DFT results

Pb2SeTe in P3m1
functional: PBE
average volume per atom: 41.1 Å^3/atom

In2 S1 Te2, isolated sheet
functional: MACE-MPA-0 (machine-learned potential)
remark: without LO-TO splitting
ω$_{max}$(Γ): 220 cm^-1

Co1 Fe1 Mn2 in P4/mmm, #123, -1% [001] uniaxial strain
functional: LDA (VWN)
calculated band gap: 0.00 eV

S1 Se1 Sn2 in P4/mmm, #123, +0.8% [100] uniaxial strain
functional: WC
average volume per atom: 25.8 Å^3/atom

Ni2 O4 Zn1 in Imma, #74, -2.25% [100] uniaxial strain
functional: PBE
net magnetization: 0.12 μ_B/atom

AgCoHf2F11 in C2/m
functional: PBE+U
net magnetization: 0.20 μ_B/atom

Ni1 S1 in P4$_2$/mmc, #131
functional: PBEsol
bulk elastic modulus: 121 GPa
expt.: Ni1 S1 (NiAs type, P63/mmc): bulk modulus = 156 GPa (diamond-anvil powder XRD)

zinc blende GaSb in F-43m, #216, -2.4% [001] uniaxial strain
functional: PET-OMAD-S+D3(BJ) (machine-learned potential)
remark: without LO-TO splitting
ω$_{max}$(Γ): 228 cm^-1
expt.: GaSb (F-43m): highest zone-centre phonon = 226 cm⁻¹ (by Raman scattering, on a bulk sample)